First-principles data

At the r²SCAN level, RuTi (space group Pnma) shows an average volume per atom of 14.9 Å^3/atom. As measured, RuTi (Pm-3m) has a volume of 14.42 Å³/atom (diffraction).
According to vdW-DF-cx, Cu2GeS3 (space group Imm2) (-1.5% uniaxial strain along [010]) has an average volume per atom of 18.5 Å^3/atom.
At the r²SCAN level, barium sulfate (BaSO4) (space group Cmcm) (remark: doubtful) shows a directionally averaged hole effective mass (harmonic mean) of 6.585 mₑ.
According to optPBE-vdW, Pd3Hf (space group Pm-3m) (remark: without LO-TO splitting) has a maximum zone-center phonon frequency (no LO-TO splitting) of 194 cm⁻¹.
At the PET-OMAD-S (machine-learned potential) level, Ga4Rh3Ru (space group P4/mmm) shows a single-crystal elastic constant C44 of 87.49 GPa, a ν_VRH of 0.316, a longitudinal sound speed in the polycrystalline material of 5.288 km s⁻¹, a S-wave velocity of the polycrystalline material of 2.743 km s⁻¹ and a Debye characteristic temperature from elastic data of 385.5 K.
According to r²SCAN, VIr3 (space group Pm-3m) (at 6 GPa) has an average volume per atom of 13.6 Å^3/atom. As measured, VIr3 (Pm-3m) at ambient pressure has a volume of 13.83 Å³/atom (diffraction).
At the MACE-MPA-0 (machine-learned potential) level, barium digermanide (BaGe2) (space group R-3m) shows an average volume per atom of 29.6 Å^3/atom. In the lab, BaGe2 (I41/amd) shows a volume of 27.76 Å³/atom (diffraction).
At the PBEsol level, Zn2ZrSc (space group Fm-3m) shows a formation energy from the elements of -0.32 eV atom⁻¹.
At the PBEsol level, KMgVO4 (space group Cmcm) shows an average volume per atom of 13.2 Å^3/atom.
According to SevenNet-l3i5 (machine-learned potential), K2AlF6 (space group P-3m1) has a G_VRH of 12.76 GPa, a Young's modulus E in the Hill approximation of 33.05 GPa, a single-crystal elastic constant C11 of 51.94 GPa, a single-crystal elastic constant C12 of 19.03 GPa, a single-crystal elastic constant C13 of 16.66 GPa and a single-crystal elastic constant C33 of 37.16 GPa.
According to HSE06, AlCr2B (space group P6_3/mmc) (uniaxial strain ∥ [11-20]: +0.8%) (remark: without LO-TO splitting) has a maximum zone-center phonon frequency (no LO-TO splitting) of 753 cm⁻¹.
At the r²SCAN level, CuCaN (space group P4_2/mmc) shows a lowest optical phonon frequency at Γ (imaginary shown as negative) of 90.19 cm⁻¹, an average lattice thermal conductivity at 300 K of 12.23 W/mK, a lattice thermal conductivity perpendicular to the c axis at 300 K of 15.51 W/mK, a lattice contribution to the c-axis thermal conductivity at 300 K of 5.676 W/mK and a directionally averaged lattice thermal conductivity at 300 K without isotope scattering of 12.58 W/mK.
According to PET-OMAD-S (machine-learned potential), Ag2Cu2MgSr (space group P-3m1) (in the SrMgCu2Zn2 lattice) has a lowest optical phonon frequency at Γ (imaginary shown as negative) of 56.01 cm⁻¹.
At the PBEsol level, IST (In3SbTe2) (space group P-3m1) shows an ab-plane electron-phonon resistivity at 300 K of 15.21 μΩ cm, a phonon contribution to the c-axis resistivity at 300 K of 14.81 μΩ cm, an EPC constant λ of 0.370 and a conduction-electron mean free path at 300 K of 12.25 nm.
At the r²SCAN level, SnMgNa2Se4 (space group I-4) (P = 2 GPa) shows a volume change of -9.648 %.
At the HISS level, cadmium orthosilicate (Cd2SiO4) (space group I4/mmm) shows an average volume per atom of 10.2 Å^3/atom.
According to N12, In2AgAu (space group Pm) has an average DOS within approximately ±0.2 eV of the Fermi level of 0.283 states/eV per atom and a mean carrier speed at the Fermi energy of 10.76 10⁵ m/s.
According to AM05, Zn6S3Se2Te (space group R3m) (remark: doubtful: it includes the strain energy of another functional's geometry) has a formation energy from the elements of -0.63 eV atom⁻¹.
According to PET-MAD-S 1.6 (machine-learned potential), InBPAs (space group Pmm2) has a bulk modulus B of 90 GPa.
According to r²SCAN, AlCuN (space group P4/nmm) (at 12 GPa) has an a-axis lattice constant of 2.726 Å, a length of lattice vector c of 7.595 Å, a mass density of 6.152 g/cm^3, an avg. NN distance r_NN of 1.970 Å and an average of the 5 shortest interatomic distances from the Al site of 1.955 Å.
At the PET-OMAD-S (machine-learned potential) level, W2PbBaO6 (space group Fm-3m) shows a bulk modulus B of 201 GPa.
At the MACE-MPA-0 (machine-learned potential) level, Ti2SrN3 (space group Immm) shows a G_VRH of 76.03 GPa, a Young's modulus E in the Hill approximation of 191.9 GPa, a ν_VRH of 0.262, a longitudinal sound speed in the polycrystalline material of 6.968 km s⁻¹, a S-wave velocity of the polycrystalline material of 3.957 km s⁻¹ and a Debye characteristic temperature from elastic data of 559.3 K.
At the HSE06 level, Cu2SiO4 (space group I-42d) ((001) plane strained biaxially by +0.8%) shows an average volume per atom of 11.3 Å^3/atom.
At the r²SCAN+D3(BJ) level, YPSe4 (space group P-1) (P = 1.5 GPa) shows an average volume per atom of 25.3 Å^3/atom.